PET-OMAD-S (machine-learned potential) gives the La-Ga-Al-Tl compound La8Ga6AlTl (space group Fmm2, no. 42) an average volume per atom of 27.5 Å3/atom.
PBEsol gives Ta8In2SnPbC4 (space group Imm2) a DOS near EF (about ±0.4 eV) of 0.445 states/eV per atom and an energy relative to the composition-weighted average of Ta4InSnC2 and Ta4InPbC2 in their P-6m2 forms of 1.551 meV/atom.
PBEsol gives the (110) facet of Pt-Ni-Cu compound Pt5Ni4Cu (space group P4/mmm, no. 123) (5.7 Å film) a DOS near EF (about ±0.2 eV) of 1.668 states/eV per atom, a near-EF spin polarization of -40.91 % and a largest single-site spin moment (m_max) of 0.852 Bohr magnetons.
r²SCAN+rVV10 predicts that a neutral N self-interstitial in W3CrCN3 (space group P3m1, no. 156) (32-atom cell) has a DOS near EF (about ±0.4 eV) of 0.432 states/eV per atom.
r²SCAN predicts that Pb substituting for In in chalcopyrite silver indium telluride (1 in 8) has an average distance from the dopant site to its 4 nearest neighbors of 3.005 Å and a relative change in volume per atom of 1.296 %.
r²SCAN gives Zr8Zn7Cu (space group I4/mmm) (close pair) a DOS near EF (about ±0.4 eV) of 0.629 states/eV per atom.
r²SCAN+D3(BJ) predicts that zirconium niobium telluride (ZrNb2Te6) (space group C2/m, no. 12) has a formation energy of -0.65 eV atom⁻¹.
r²SCAN gives ordered Mg0.8Zn0.2Y (space group P4/mmm, no. 123) a unit-cell edge length a of 3.730 Å, a c lattice constant of 19.17 Å, a D_calc of 3.780 g cm⁻³, a mean nearest-neighbour distance of 3.239 Å and a separation of the closest pair of atoms of 3.130 Å.
BLYP+D3(BJ) gives the (010) surface of Cs2NH5 (space group Cm) (4.4 Å film) a VBM depth below vacuum of 2.69 eV.
PBEsol gives silver lanthanum molybdate (space group I-4, no. 82) a formation energy of -2.18 eV atom⁻¹.
PET-OMat-S (machine-learned potential) predicts that the Ta-V-Fe-Ir compound Ta3V3FeIr (space group R3, no. 146) has a G_VRH of 92.36 GPa, a VRH Young's modulus of 242.8 GPa, a maximum phonon frequency at Γ (simulation cell) of 339.3 1/cm, an energy relative to the composition-weighted average of V6FeIr and Ta6FeIr in their Pm-3 forms of 32.75 meV/atom, a Poisson's ratio from the Hill-averaged bulk and shear moduli of 0.315 and a polycrystalline longitudinal elastic wave velocity vl of 5.121 km/s.
HSE06 predicts that Be substituting for Co in C15 TiCo2 (space group Fd-3m, no. 227) (6.25% Be) has a DOS near EF (about ±0.4 eV) of 0.839 states/eV per atom.
rev-vdW-DF2 predicts that Pd substituting for Pt (next to 3 Ca, 3 In, 1 La and 4 Pt) in Ca-La-Pt-In compound CaLaPt4In2 (space group P-6m2, no. 187) (1 in 16) has a DOS near EF (about ±0.4 eV) of 0.438 states/eV per atom.
r²SCAN gives the neutral Zn vacancy in ordered LiMg0.5Zn0.5N (space group R3m, no. 160) (24-atom cell, from the pure elements) a formation enthalpy of 2.98 eV.
PBEsol predicts that a neutral Ge-on-In antisite in Zr4InGeN2 (space group P-6m2) (32-atom cell, from the pure elements) has a formation enthalpy of -0.05 eV.
evGW0@PBEsol predicts that the (10-10) facet of strontium telluride (space group P63/mmc, no. 194) (8.0 Å film) has a theoretical smallest direct gap of 4.069 eV. Experiment gives bulk SrTe (Fm-3m) a smallest direct gap of 3.6 eV (optical spectroscopy).
r²SCAN gives the Co-Ag-Cu compound CoAgCu (space group C2/m, no. 12) a DOS near EF (about ±0.4 eV) of 0.567 states/eV per atom, a near-EF spin polarization of -52.24 % and a largest single-site spin moment (m_max) of 1.977 Bohr magnetons.
LAK gives the neutral Mg vacancy (site 4 of 7) in Mg-Ni-Sn compound Mg14NiSn (space group Amm2, no. 38) (32-atom cell, from the pure elements) (remark: doubtful: it includes the strain energy of another functional's geometry) a formation enthalpy of 1.00 eV.
r²SCAN+D3(BJ)-ATM gives the (100) surface of BaCaCuO3 (space group C2/m) (18.6 Å film) a specific surface energy of 0.75 J m⁻².
BEEF-vdW predicts that the (100) facet of rhodium nickel phosphide (RhNiP) (space group P4/nmm, no. 129) (8.7 Å film) has a WF of 5.19 eV.
PBEsol gives a neutral C interstitial defect in tungsten chromium platinum nitride (WCr2PtN) (space group P4/mmm, no. 123) (40-atom cell) a displacement d_max of the most displaced host atom of 0.143 Å.
SCAN gives RbLiSnBr5Cl (space group P1, no. 1) (remark: doubtful: it includes the strain energy of another functional's geometry) an energy relative to the composition-weighted average of RbLiSnCl6 and RbLiSnBr6 in their P312 forms of -0.310 meV/atom.
mBEEF predicts that the (10-11) facet of Ni-Cu compound NiCu2 (space group P-3m1, no. 164) (10.2 Å film) has a WF of 4.95 eV.
HSE06 predicts that the (11-20) facet of sodium scandium sulfide (NaScS2) (space group R-3m, no. 166) (7.4 Å film) has a mean nearest-neighbour distance of 2.540 Å, a slab thickness between the outermost nuclei of 5.865 Å and a separation of the closest pair of atoms of 2.425 Å.